First-principles data

- rhombohedral NaTmS<sub>2</sub> (R-3m, no. 166), 600 K: r²SCAN wavenumber below which vibrational modes carry 50% of the heat current 67 cm^-1, wavenumber below which vibrational modes carry 90% of the heat current 128 cm^-1
- Li2CdGeS4 (Pmn21): r²SCAN Fröhlich polaron constant α of conduction electrons 0.900, polaronic binding energy of a conduction electron 36 meV, electron polaron effective mass 0.34 mₑ, mean polar LO phonon energy 39 meV
- antiperovskite Sc3InN (Pm-3m): r²SCAN zero-point volume expansion 0.57 % of volume, 300 K volume 17.87 Å3/atom, density ρ at T = 300 K 4.90 g/cm^3, static bulk modulus B<sub>0</sub> 113 GPa, K(T = 0 K) 110 GPa, K(T = 300 K) 109 GPa [observed: volume 17.60 Å³/atom (diffraction)]
- orthorhombic Cs<sub>5</sub>Nb<sub>2</sub>S<sub>4</sub>Br<sub>9</sub> (Immm, no. 71): r²SCAN and r²SCAN+rVV10 static dielectric constant κ 5.9
- PbFCl-type lead fluoroiodide, holes: r²SCAN + SOC maximum PF/τ at 300 K with a Seebeck coefficient of at least 100 μV/K in magnitude 10 ×10¹⁰ W/(m K² s)
- tetragonal CuInGeSe<sub>4</sub> (I-4, no. 82), holes: r²SCAN + SOC (remark: The undoped crystal's own electrons and holes change the coefficient by 10 μV/K or more up to 10¹⁸ per cm³ at 900 K, and the second set's often at heavier doping and lower temperature too. Those values hang on the gap, and on giving electrons and holes the same relaxation time. r2SCAN usually makes a gap too narrow. HSE06 gives these bands a gap of 1.64 eV) maximum PF/τ at 300 K with a Seebeck coefficient of at least 100 μV/K in magnitude 17 ×10¹⁰ W/(m K² s)
- kesterite silver zinc tin sulfide, 300 K: r²SCAN phonon frequency below which 50% of the heat is carried for a grain size of 100 nm 35 cm^-1, phonon frequency below which 90% of the heat is carried for a grain size of 100 nm 101 cm^-1
- monoclinic CsLiSO<sub>3</sub>·2H<sub>2</sub>O (Cm, no. 8): r²SCAN piezoelectric stress coefficient e<sub>33</sub> maximized over crystal orientation 0.34 C/m², magnitude of the hydrostatic piezoelectric strain constant 5.6 pC/N, maximum k_t² 5.9 %, peak electromechanical coupling k² of the shear thickness mode 11.0 %, maximum clamped-film piezoelectric constant e<sub>31</sub>,f 0.39 C/m², energy-harvesting figure of merit FOM_max 3.0 GPa